Calculated properties

1. PtCo<sub>6</sub>Rh [P-6m2]: DFT-r2SCAN lattice parameter along the a axis 5.167 Å, c-axis length 4.088 Å, mass per unit volume 11.45 g/cm^3, ⟨d<sub>NN</sub>⟩ 2.489 Å
2. Ag5Al6 [Immm], at 6 GPa: DFT-PBEsol lattice parameter along the a axis 4.208 Å, lattice constant b 6.645 Å, c-axis length 12.47 Å, mass per unit volume 6.676 g/cm^3, ⟨d<sub>NN</sub>⟩ 2.635 Å, distance from aluminum to the closest atom in its first coordination shell 2.609 Å
3. AlMn<sub>2</sub> [I4/mmm], (110) in-plane biaxial strain of +0.5%: DFT-r2SCAN lattice parameter along the a axis 2.777 Å, c-axis length 8.845 Å, mass per unit volume 6.663 g/cm^3, ⟨d<sub>NN</sub>⟩ 2.395 Å, distance from aluminum to the closest atom in its first coordination shell 2.509 Å, distance from Al to its farthest first-shell neighbor 2.851 Å
4. Ba<sub>3</sub>Ge<sub>2</sub>Si<sub>2</sub> [Immm]: DFT-r2SCAN lattice parameter along the a axis 4.192 Å, lattice constant b 5.093 Å, c-axis length 19.25 Å, mass per unit volume 4.958 g/cm^3, ⟨d<sub>NN</sub>⟩ 2.884 Å, distance from silicon to the closest atom in its first coordination shell 2.415 Å
5. CoSe<sub>2</sub> [C2/m], external pressure of 9 GPa: DFT-r2SCAN lattice parameter along the a axis 17.52 Å, lattice constant b 3.469 Å, c-axis length 4.707 Å, mass per unit volume 7.556 g/cm^3, ⟨d<sub>NN</sub>⟩ 2.301 Å, distance from selenium to the closest atom in its first coordination shell 2.279 Å; vs measured: CoSe2 (Pa-3) at ambient pressure: density = 7.1618 g/cm³ (300 K)
6. AgNiPd<sub>6</sub> [P4/mmm], ε_[001] = -0.5%, uniaxial: DFT-PBEsol lattice parameter along the a axis 3.869 Å, c-axis length 7.641 Å, mass per unit volume 11.69 g/cm^3, ⟨d<sub>NN</sub>⟩ 2.680 Å, distance from nickel to the closest atom in its first coordination shell 2.661 Å, distance from Ni to its farthest first-shell neighbor 2.736 Å
7. SnAg<sub>6</sub>SO<sub>8</sub> [I4<sub>1</sub>/amd], (110) in-plane biaxial strain of +1%: DFT-r2SCAN lattice parameter along the a axis 7.072 Å, c-axis length 18.77 Å, mass per unit volume 6.555 g/cm^3, ⟨d<sub>NN</sub>⟩ 1.917 Å, distance from sulfur to the closest atom in its first coordination shell 1.484 Å, distance from S to its farthest first-shell neighbor 1.484 Å
8. C<sub>6</sub>N<sub>6</sub>O<sub>3</sub> [P2<sub>1</sub>/c]: r2SCAN+D3(BJ) lattice parameter along the a axis 13.50 Å, lattice constant b 8.744 Å, mass per unit volume 1.743 g/cm^3, ⟨d<sub>NN</sub>⟩ 1.273 Å, angle β between the conventional lattice vectors a and c 96.21 °, distance from nitrogen to the closest atom in its first coordination shell 1.153 Å; vs measured: a = 13.639, b = 8.899, c = 6.925 Å (single crystal, 293 K, single-crystal diffraction, on the paper's own axes)
9. Bi<sub>2</sub>In [P6/mmm], ε_[1-100] = +1.6%, uniaxial: DFT-r2SCAN lattice parameter along the a axis 5.751 Å, c-axis length 3.355 Å, mass per unit volume 9.420 g/cm^3, ⟨d<sub>NN</sub>⟩ 3.307 Å, distance from bismuth to the closest atom in its first coordination shell 3.284 Å, distance from Bi to its farthest first-shell neighbor 3.784 Å
10. ZnHgMgS<sub>3</sub> [P3m1]: DFT-PBEsol lattice parameter along the a axis 3.971 Å, c-axis length 19.62 Å, mass per unit volume 4.791 g/cm^3, ⟨d<sub>NN</sub>⟩ 2.406 Å
11. NbHfS<sub>3</sub>Te [P3m1], ε_[1-100] = -1.5%, uniaxial: r2SCAN+rVV10 lattice parameter along the a axis 3.534 Å, c-axis length 12.33 Å, mass per unit volume 6.109 g/cm^3, ⟨d<sub>NN</sub>⟩ 2.554 Å, distance from hafnium to the closest atom in its first coordination shell 2.482 Å, distance from Hf to its farthest first-shell neighbor 2.484 Å
12. CoGa3 [P42/mnm]: DFT-r2SCAN lattice parameter along the a axis 6.181 Å, c-axis length 6.399 Å, mass per unit volume 7.285 g/cm^3, ⟨d<sub>NN</sub>⟩ 2.344 Å; vs measured: a = 6.23, c = 6.431 Å
13. FeCo [C2/m]: DFT-PBEsol lattice parameter along the a axis 8.782 Å, lattice constant b 2.425 Å, c-axis length 4.203 Å, mass per unit volume 9.685 g/cm^3, ⟨d<sub>NN</sub>⟩ 2.376 Å, angle β between the conventional lattice vectors a and c 118.4 °; vs measured: FeCo (wairauite, Pm-3m): density = 8.2 g/cm³
14. PtPdCo<sub>6</sub>Ti<sub>8</sub> [P2/m]: DFT-r2SCAN lattice parameter along the a axis 7.439 Å, lattice constant b 4.297 Å, c-axis length 7.444 Å, mass per unit volume 7.683 g/cm^3, ⟨d<sub>NN</sub>⟩ 2.563 Å, angle β between the conventional lattice vectors a and c 109.4 °
15. Al<sub>3</sub>Ni<sub>2</sub>Co<sub>3</sub>Ti<sub>2</sub> [P4mm], external pressure of 4 GPa: DFT-PBEsol lattice parameter along the a axis 2.818 Å, c-axis length 14.78 Å, mass per unit volume 6.661 g/cm^3, ⟨d<sub>NN</sub>⟩ 2.466 Å, distance from nickel to the closest atom in its first coordination shell 2.453 Å, distance from Ni to its farthest first-shell neighbor 2.859 Å
16. Fe<sub>3</sub>As<sub>2</sub>O<sub>8</sub> [P-1], (001) in-plane biaxial strain of -2%: DFT-HSE06 lattice parameter along the a axis 5.103 Å, lattice constant b 5.295 Å, c-axis length 6.847 Å, mass per unit volume 4.531 g/cm^3, ⟨d<sub>NN</sub>⟩ 1.746 Å, distance from arsenic to the closest atom in its first coordination shell 1.666 Å
17. infinite-layer CuSrO<sub>2</sub>, ε_[001] = -1.5%, uniaxial: DFT-r2SCAN lattice parameter along the a axis 3.914 Å, c-axis length 3.397 Å, mass per unit volume 5.846 g/cm^3, ⟨d<sub>NN</sub>⟩ 2.115 Å, distance from oxygen to the closest atom in its first coordination shell 1.957 Å, distance from O to its farthest first-shell neighbor 1.957 Å; vs measured: unstrained CuSrO2 (Cmcm): density = 5.32 g/cm³ (single crystal, X-ray density); unstrained CuSrO2 (P4/mmm): a = 3.926, c = 3.432 Å (powder)
18. Nb<sub>2</sub>HfP [Cmcm], external pressure of 10 GPa: DFT-r2SCAN lattice parameter along the a axis 3.444 Å, lattice constant b 9.715 Å, c-axis length 7.895 Å, mass per unit volume 9.938 g/cm^3, ⟨d<sub>NN</sub>⟩ 2.551 Å, distance from hafnium to the closest atom in its first coordination shell 2.684 Å
19. AuAgN<sub>2</sub>O<sub>6</sub> [P2], external pressure of 8 GPa: DFT-PBEsol lattice parameter along the a axis 3.971 Å, lattice constant b 4.762 Å, c-axis length 6.057 Å, mass per unit volume 6.218 g/cm^3, ⟨d<sub>NN</sub>⟩ 1.463 Å, distance from nitrogen to the closest atom in its first coordination shell 1.262 Å
20. ZrSe<sub>3</sub> [Cmcm], (010) in-plane biaxial strain of -1%: r2SCAN+D3(BJ) lattice parameter along the a axis 5.372 Å, lattice constant b 19.18 Å, c-axis length 3.722 Å, mass per unit volume 5.683 g/cm^3, ⟨d<sub>NN</sub>⟩ 2.539 Å, distance from zirconium to the closest atom in its first coordination shell 2.728 Å
21. beta-Pu<sub>2</sub>O<sub>3</sub>, ε_[11-20] = +1.2%, uniaxial: DFT-PBEsol lattice parameter along the a axis 3.718 Å, c-axis length 5.811 Å, mass per unit volume 12.68 g/cm^3, ⟨d<sub>NN</sub>⟩ 2.313 Å, distance from oxygen to the closest atom in its first coordination shell 2.255 Å, distance from O to its farthest first-shell neighbor 2.588 Å; vs measured: unstrained Pu2O3 (β, hexagonal, P-3m1): a = 3.838, c = 5.918 Å, density = 11.47 g/cm³
22. MoNb<sub>3</sub>N<sub>4</sub> [P-6m2], (0001) in-plane biaxial strain of +1%: DFT-r2SCAN lattice parameter along the a axis 2.984 Å, c-axis length 11.06 Å, mass per unit volume 8.386 g/cm^3, ⟨d<sub>NN</sub>⟩ 2.201 Å, distance from molybdenum to the closest atom in its first coordination shell 2.182 Å, distance from Mo to its farthest first-shell neighbor 2.182 Å
23. MnMoWV [P4<sub>2</sub>/mmc], ε_[001] = +0.5%, uniaxial: DFT-r2SCAN lattice parameter along the a axis 4.274 Å, c-axis length 6.093 Å, mass per unit volume 11.51 g/cm^3, ⟨d<sub>NN</sub>⟩ 2.624 Å, distance from manganese to the closest atom in its first coordination shell 2.624 Å, distance from Mn to its farthest first-shell neighbor 2.624 Å
24. Sn<sub>2</sub>Cu<sub>4</sub>Sr [I4/mcm]: DFT-r2SCAN lattice parameter along the a axis 8.184 Å, c-axis length 7.737 Å, mass per unit volume 7.424 g/cm^3, ⟨d<sub>NN</sub>⟩ 2.642 Å, distance from tin to the closest atom in its first coordination shell 2.650 Å, distance from Sn to its farthest first-shell neighbor 2.734 Å; vs measured: a = 8.176, c = 7.799 Å (single crystal, diffraction)
25. triclinic NbS<sub>3</sub>, (001) in-plane biaxial strain of -1.6%: HSE06+D3 lattice parameter along the a axis 4.869 Å, lattice constant b 6.581 Å, c-axis length 9.360 Å, mass per unit volume 4.216 g/cm^3, ⟨d<sub>NN</sub>⟩ 2.229 Å, distance from sulfur to the closest atom in its first coordination shell 1.989 Å; vs measured: NbS3 (P-1): a = 4.963, b = 6.73, c = 9.144 Å (single crystal, single-crystal X-ray diffraction, on the paper's own axes); unstrained NbS3 (distorted ZrSe3 type, P-1): density = 4.143 g/cm³
26. SnHfSe<sub>2</sub>Te<sub>2</sub> [P3m1], external pressure of 6 GPa: r2SCAN+D3(BJ) lattice parameter along the a axis 3.787 Å, c-axis length 24.19 Å, mass per unit volume 7.851 g/cm^3, ⟨d<sub>NN</sub>⟩ 2.741 Å, distance from hafnium to the closest atom in its first coordination shell 2.652 Å, distance from Hf to its farthest first-shell neighbor 2.826 Å
27. Cd<sub>5</sub>TiSc<sub>4</sub> [P4/mmm], (110) in-plane biaxial strain of +0.5%: DFT-PBEsol lattice parameter along the a axis 3.455 Å, c-axis length 17.31 Å, mass per unit volume 6.348 g/cm^3, ⟨d<sub>NN</sub>⟩ 2.974 Å, distance from cadmium to the closest atom in its first coordination shell 2.893 Å, distance from Cd to its farthest first-shell neighbor 3.532 Å
28. inverse perovskite Sr<sub>3</sub>GeO [Pnma], (001) in-plane biaxial strain of +1.5%: DFT-r2SCAN lattice parameter along the a axis 7.273 Å, lattice constant b 10.28 Å, c-axis length 7.075 Å, mass per unit volume 4.415 g/cm^3, ⟨d<sub>NN</sub>⟩ 2.704 Å, distance from oxygen to the closest atom in its first coordination shell 2.572 Å; vs measured: Sr3GeO (Pnma): a = 7.15, b = 10.1, c = 7.13 Å (X-ray diffraction, on the paper's own axes)
29. Co<sub>4</sub>Ba<sub>4</sub>SiGe<sub>3</sub> [I4mm]: DFT-r2SCAN lattice parameter along the a axis 5.650 Å, c-axis length 20.27 Å, mass per unit volume 5.293 g/cm^3, ⟨d<sub>NN</sub>⟩ 2.620 Å, distance from germanium to the closest atom in its first coordination shell 2.328 Å, distance from Ge to its farthest first-shell neighbor 2.329 Å
30. Sc3Zn4Si2 [P-62m]: DFT-r2SCAN lattice parameter along the a axis 6.461 Å, c-axis length 4.087 Å, mass per unit volume 5.087 g/cm^3, ⟨d<sub>NN</sub>⟩ 2.605 Å
31. CoHfSi [Pnma], (010) in-plane biaxial strain of -1%: DFT-r2SCAN lattice parameter along the a axis 6.297 Å, lattice constant b 3.843 Å, c-axis length 6.946 Å, mass per unit volume 10.49 g/cm^3, ⟨d<sub>NN</sub>⟩ 2.437 Å, distance from cobalt to the closest atom in its first coordination shell 2.307 Å
32. α-N [Pa-3]: HSE06+D3 (remark: doubtful: two programs disagree under rev-vdW-DF2) lattice parameter along the a axis 5.546 Å; vs measured: a = 5.66 Å (cubic)